Calculated properties

At the DFT-PBEsol level, monoclinic TiMoGeSi$_{3}$ (space group No. 5) shows a V/N of 13.9 A^3/atom.

At the DFT-PBEsol level, a 2D form of GeBi$_{2}$Te$_{4}$ (+2% equibiaxial in-plane strain) shows an energy relative to the unstrained structure of 5.755 meV per atom and an average in-plane stress σ$_{2D}$ (+ tensile, − compressive) of 1.969 N/m.

According to DFT-PBEsol, fcc Cu (under 10 GPa pressure) has a density of electronic states g(E) within roughly 0.2 eV on either side of the Fermi level of 0.286 states/eV per atom, a Fermi-surface average of v$_{F}$ of 11.14 10⁵ m/s and a temperature of fusion (T$_{fus}$) of 1749 K. Experiment gives Cu (Fm-3m) at ambient pressure a melting point of 1356 K (secondary reference point).

At the DFT-PBEsol level, SrHfP2 (space group R-3m) shows an a-axis lattice constant of 3.851 Å, a lattice constant c of 20.42 Å, a density of 6.231 g cm⁻³, a mean nearest-neighbor separation of 2.726 Å, a distance from hafnium to the closest atom in its first coordination shell of 2.643 Å and a longest Hf bond length in the first coordination shell of 2.643 Å.

According to DFT-PBEsol, corundum-type In$_{2}$S$_{3}$ has a V/N of 22.0 A^3/atom. Experiment gives it a volume of 21.83 Å³/atom (diffraction).

According to MACE-MPA-0+D3(BJ) (machine-learned potential), In3ScO6 (space group R3) has a B$_{0}$ of 163 GPa.

At the DFT (LDA) level, tetragonal LaMn$_{2}$Ge$_{2}$ (space group No. 139) ((001) biaxial strain, ε = -1.5%) shows a density of electronic states g(E) within roughly 0.2 eV on either side of the Fermi level of 0.622 states/eV per atom, a spin polarization P close to the Fermi level of 0.65 %, a maximum site-projected spin moment of 1.730 Bohr magnetons, an energy relative to the unstrained structure of 4.542 meV per atom and a mean in-plane stress (negative in compression) of -2.775 GPa. In the lab, LaMn2Ge2 (I4/mmm) shows an ordered moment of 3.13 μB (for Mn, roughly, the total of in-plane spiral and ferromagnetic components, at 28 K, by neutron diffraction, on a powder).

According to DFT-PBEsol, sphalerite-type CdTe ((001) biaxial strain, ε = +0.75%) (remark: without LO-TO splitting) has a highest-frequency Γ mode without LO–TO splitting of 142 cm⁻¹. As measured, unstrained CdTe (F-43m) has a highest zone-centre phonon of 141 cm⁻¹ (Raman scattering).